DFT results

ordered Mg0.25Cd0.375Zn0.375O (space group P3m1); DFT-PBEsol; formation energy -1.58 eV/atom
ordered ZnS0.5Se0.5 (space group P-4m2), +1.5% biaxial strain in the (001) plane; DFT (r2SCAN); energy relative to the unstrained cell 2.093 meV/atom; mean in-plane stress, positive in tension 1.109 GPa
tetragonal perovskite barium titanate; GW (G0W0@PBE); calculated band gap 3.29 eV [lab value: band gap = 3.05 eV (approximate value)]
monoclinic sodium hydroxide, +0.75% biaxial strain in the (010) plane; DFT-PBEsol; volume 10.5 Å³/atom [lab value: unstrained NaOH (P21/m): volume = 10.98 Å³/atom (diffraction)]
NbMg14Ca (space group P-6m2); DFT (LDA); formation energy 0.09 eV/atom
Ni3CdCs4F12 (space group R-3m), +3.6% biaxial strain in the (0001) plane, other dimensions held; DFT (r2SCAN) (remark: doubtful); electron effective mass 7.06 m_e
wurtzite BAs (space group P63mc); PBE0; calculated band gap 2.49 eV [lab value: BAs (zincblende, F-43m): band gap = 1.82 eV]
ordered In0.5Al0.5N (space group P3m1), -3% uniaxial strain along [0001]; PBE+D3(BJ); volume 12.8 Å³/atom
SnSi3O8 (space group Immm); PBE+D3 (remark: doubtful: it includes the strain energy of another functional's geometry); formation energy -2.24 eV/atom
CdTeMoO6, isolated sheet; DFT (r2SCAN); electron affinity 4.74 eV
CaBe2Ge2-type Pt2SrAs2, -0.8% biaxial strain in the (100) plane; WC; density of states within about 0.2 eV of the Fermi level 0.558 states/eV per atom
In3GaSe4 (space group I-42m), +1% biaxial strain in the (001) plane; CHGNet 0.3.0 (machine-learned potential); energy relative to the unstrained cell 0.461 meV/atom; mean in-plane stress, positive in tension 0.247 GPa
Mg6ZnS7 (space group R-3m); r2SCAN+D3(BJ)-ATM; hole mass (harmonic mean over directions) 0.935 m_e
β-hafnium nitride chloride, +2.4% biaxial strain in the (0001) plane; PBE+D3(BJ); strain normal to the (0001) plane -1.782 %
niobium nitride (space group P63mc); DFT-PBE; longitudinal speed of sound in a polycrystal 6.575 km/s; transverse speed of sound in a polycrystal 2.681 km/s; elastic Debye temperature 381.9 K [lab value: NbN (hexagonal epsilon-NbN, P63/mmc): longitudinal speed of sound = 8.77 km/s (ceramic, 300 K, ultrasonic interferometry), transverse speed of sound = 4.91 km/s (ceramic, 300 K, ultrasonic interferometry); NbN (phase not stated): Debye temperature = 309 K]
SnS2 (space group Fd-3m); HSE06@PBE; calculated band gap 1.87 eV [lab value: SnS2 (hexagonal, P-3m1): band gap = 2.22 eV (300 K)]
příbramite (CuSbSe2) (space group Pnma); PW91; volume 24.6 Å³/atom
Ta2N (space group P-31m), +1.2% uniaxial strain along [0001]; DFT-PBE (remark: doubtful); energy relative to the unstrained cell 1.793 meV/atom
hcp rhenium; DFT-PBE; lowest optical phonon at the zone centre (negative if imaginary) 69.39 cm⁻¹
TiSi3O8 (space group C2), at 9 GPa; GLLB-SC; calculated band gap 6.63 eV
ordered In0.5Al0.5P0.5Sb0.5 (space group P3m1), +1.5% biaxial strain in the (11-20) plane; DFT-PBEsol; lowest optical phonon at the zone centre (negative if imaginary) 48.76 cm⁻¹
Fe3Co10Pd (space group P3m1); SevenNet-l3i5 (machine-learned potential); shear modulus (Hill average) 101.1 GPa; Young's modulus (Hill average) 247.4 GPa; elastic constant C11 248.4 GPa; elastic constant C12 52.39 GPa; elastic constant C13 88.46 GPa; elastic constant C33 460.1 GPa
manganese (space group Fm-3m), at 4 GPa; AM05 (remark: doubtful); volume 10.1 Å³/atom [lab value: Mn (I-43m) at ambient pressure: volume = 12.21 Å³/atom (298 K, diffraction)]
ordered PbS0.5Se0.5 (space group R-3m); vdW-DF-cx; elastic constant C33 78.11 GPa; elastic constant C44 48.53 GPa; Poisson's ratio (Hill average) 0.264; longitudinal speed of sound in a polycrystal 3.487 km/s; transverse speed of sound in a polycrystal 1.974 km/s; elastic Debye temperature 215.4 K